First-principles data

SrC₂ (strontium acetylide) (#12); MACE-MPA-0+D3(BJ) (machine-learned potential); volume: 19.0 Å³/atom [experiment: SrC2 (I4/mmm): volume 19.09 Å³/atom (diffraction)]
Au1 Bi1 Cs2 (#63), (100)-plane biaxial strain: +3%; PBEsol; volume: 44.4 Å³/atom
Cu2 O4 Sc1 (#88); HSE06; volume: 9.9 Å³/atom
C₂₆H₁₀F₄S₄ (#14), P = 1.5 GPa; PET-MAD-S 1.6+D3(BJ) (machine-learned potential); volume: 10.4 Å³/atom [experiment: C26H10F4S4 (P21/c) at ambient pressure: volume 11.46 Å³/atom (113 K, diffraction)]
In2Ga2P3As (Pm); SevenNet-l3i5 (machine-learned potential); volume: 24.3 Å³/atom
Mn1 Mo2 Ti1 (#216); vdW-DF3-opt1; volume: 14.1 Å³/atom
AuCl₃ (auric chloride) (#14), P = 8 GPa; vdW-DF2; volume: 21.9 Å³/atom [experiment: AuCl3 (P21/c) at ambient pressure: volume 26.81 Å³/atom (diffraction)]
Cr2 Rh5 Ru5 (#115); r2SCAN; volume: 13.3 Å³/atom
ordered CuBSTe₀.₅Se₀.₅ (#5); PBEsol; volume: 16.1 Å³/atom
HfTe₂ (hafnium(IV) telluride) (#164); r2SCAN; volume: 32.3 Å³/atom
triclinic CaGe₂O₅, P = 12 GPa; HSE06; volume: 10.5 Å³/atom [experiment: CaGe2O5 (P-1) at ambient pressure: volume 11.35 Å³/atom (diffraction)]
Cl1 Sc1 Se1 (#59); LDA; volume: 23.0 Å³/atom
Cd1 Hg2 S3 (#9); PBEsol+D3(BJ); volume: 24.6 Å³/atom
Li2 Rb1 Se1 Te1 Tl1 (#6), (001)-plane biaxial strain: +3%; PBEsol; volume: 28.6 Å³/atom
C10Br8N2 (P21/c), at 1 GPa; r²SCAN+D3(BJ); volume: 19.2 Å³/atom
Pb1 Re3 (#99); PBEsol; volume: 17.5 Å³/atom
CeWO4 (C2/c); PBEsol; volume: 12.7 Å³/atom
Nb7 Ru1 (#229), +1.5% axial strain in the [001] direction; r²SCAN+SOC; volume: 17.4 Å³/atom
RuO₄ (ruthenium tetraoxide) (#15); HSE06+D3; volume: 16.4 Å³/atom
HgIn4Sb4Se (R3m), +0.8% uniaxial strain along [11-20]; PET-OMat-S (machine-learned potential); volume: 35.7 Å³/atom
C₁₈H₄Cl₄As₄S₄ (#2), P = 0.5 GPa; rVV10; volume: 15.4 Å³/atom
bcc elemental tantalum; MACE-MPA-0 (machine-learned potential); volume: 18.3 Å³/atom [experiment: volume 18.01 Å³/atom (diffraction)]
ordered Sr₂Ir₂GaSi₀.₅Ge₀.₅ (#107); PET-OMAD-S (machine-learned potential); volume: 22.6 Å³/atom
C₆H₆O₇ (#19), P = 1.5 GPa; r²SCAN+D3(BJ); volume: 8.6 Å³/atom [experiment: C6H6O7 (P212121) at ambient pressure: volume 9.64 Å³/atom (292 K, diffraction)]